Computed values

Formula & Symmetry & System & experiment & Method & Remark & Average volume per atom [Å^3/atom] \\
\hline
Mg4 Mn1 Pt1 & C222 & - & - & PBE & - & 19.5 \\
GeSi9 & R3m & -3% biaxial strain in the (0001) plane & - & Tersoff (force field) & - & 19.4 \\
Ag2 Pb1 S4 Sn1 & C2/m & - & - & PET-MAD-S 1.6 (machine-learned potential) & - & 21.3 \\
copper(II) diselenite & C2/c & +0.75% (010) biaxial strain & unstrained CuSe2O5 (C2/c): volume 13.97 Å³/atom (292 K, diffraction) & r2SCAN+D3(BJ) & not the ground state & 13.7 \\